AgCoF3 in C2/c; r2SCAN+U; volume: 13 Å³/atom
K2FeAuBr6 in P-1; r2SCAN+rVV10; computed energy gap: 0.2 eV
rhombohedral CdF3Li in R3c; r²SCAN; E_form: -2.7 eV per atom
hexagonal MnRhSi in P-62m; GGA-PBE; density: 7.43 g/cm^3; energy above the lowest-energy combination of other phases: 38 meV atom⁻¹; cohesive energy: 5.28 eV per atom; DOS(E_F): 0.57 per eV per atom
cubic GeMnNi in F-43m; phonons alone in PBEsol, with the spins held in order, at 300 K; phonon contribution to the electrical resistivity at 300 K: 11.49 uOhm cm; electronic mean free path ℓ (300 K, phonon scattering only): 11.3 nm
Mn2RhGe in P4/mmm; r²SCAN; density: 8.42 g/cm^3; cohesive energy: 4.31 eV per atom; DOS(E_F): 0.578 per eV per atom
cubic FOSn2Sr6 in Fm-3m; r²SCAN; bulk modulus: 41 GPa
Sr2AlOsO6 in Cmmm; r²SCAN; net spin moment: 0.0 Bohr magnetons per atom
tetragonal MnO6SbSr2 in I4/m; GGA-PBE; density: 5.78 g/cm^3; energy above the lowest-energy combination of other phases: 41 meV atom⁻¹; cohesive energy: 5.01 eV per atom
orthorhombic RbOH·H2O in Cmc21; rev-vdW-DF2; E_form: -1.3 eV per atom [observed: RbOH(H2O) (phase not stated): formation enthalpy = -177.8 kcal/mol (298 K)]
tetragonal AsBrNaY in P4/mmm; r²SCAN; volume: 25 Å³/atom
orthorhombic FeO4Sr2 in Cmce; r2SCAN+U+rVV10 (remark: the magnetic order is undecided); largest site-resolved magnetic moment: 3.39 μB; μ_0M: 0.51 T; E(lowest non-FM order) − E(FM): 1 meV per magnetic atom [observed: FeO4Sr2 (I4/mmm): ordered moment = 3.5 μB (for Fe, the largest in a cycloid that falls to 1.9 μB, at 1.8 K, by neutron diffraction, on a powder)]